r2SCAN gives orthorhombic ordered Hf0.4Ti0.6SnO3 in Pmm2 a net magnetization of 0.00 μB/atom.

r²SCAN+rVV10 gives the (1110) face of tetragonal ordered ZnSe0.2S0.8 in I-4m2 an EA (semi-local DFT) of 3.72 eV and an ionisation potential from a semi-local functional of 6.18 eV.

HSE06 gives tetragonal Sr2ZnGe2O7 in P-421m a calculated band gap of 5.05 eV. Experiment gives it a band gap of 4.31 eV (powder, 295 K, diffuse reflectance).

r²SCAN+rVV10 gives beta-K2SO4-type thallium selenate a STH level depth of 2.22 eV and a hole self-trapping energy of 0.956 eV.